Crystal	Symmetry	Case	Functional	Remark	Result	expt.
GaAlSb2	R3m	neutral Sb vacancy (next to 3 Al and 1 Ga), 28-atom cell	LDA	-	mean outward shift of the defect site's first shell of neighbours -0.463 Å; largest shift of a host atom 0.503 Å	-
ZnNiTe₂	P3̄m1	(101̄0)-oriented surface, 14.6 Å film	PBEsol	-	mean distance to the nearest neighbour 2.629 Å; distance between the film's outermost nuclei 13.43 Å; shortest distance between two atoms 2.593 Å	-
PtSn₄	C2/c	neutral Sn monovacancy (VSn), 30-atom cell	r²SCAN	-	largest shift of a host atom 0.238 Å	-
Li₂Sr₆SbAsO₁₂	R3̄	-	PBEsol	-	mean electronic relative permittivity 3.758; long-wavelength refractive index (mean over directions) 1.939; birefringence (extraordinary less ordinary index) -0.032	-
delta-rubidium triiodoplumbate	-	-	PBEsol	-	volume 42 Å³ per atom	-
BaHfO₂S	P4mm	neutral O monovacancy (VO), 30-atom cell, from the pure elements	SevenNet-l3i5 (machine-learned potential)	-	formation energy 6.6 eV	-
ordered WS₀.₅Se₁.₅	P3m1	neutral native S interstitial (Sᵢ), 24-atom cell, from the pure elements	optB88-vdW	-	formation energy 2.0 eV	-
orthorhombic tridymite (silicon(IV) oxide)	C222₁	(110)-oriented surface, 4.4 Å film	HSE06@PBE	-	computed smallest direct gap 7.234 eV	bulk SiO2 (P42/mnm): optical gap = 8.75 eV (single crystal, 290 K, optical absorption threshold)
LaNi2SiGe	Fmm2	-	PBE	-	volume 17 Å³ per atom	-
ordered TaAs₀.₅P₀.₅	P6̄m2	(112̄0)-oriented surface, 8.3 Å film	AM05	-	work function 4.1 eV	-
ordered WTe₁.₅S₀.₅	-	2D form	HSE06	doubtful: the step to a band edge, which was taken from another method's bands, may not hold here	computed band gap 0.3 eV	-
fcc gold	-	(111)-oriented surface, 7.1 Å film	PBEsol	-	surface energy 1.0 J/m²	Au (Fm-3m): mean surface energy = 1.4 J/m² (solid-vapor)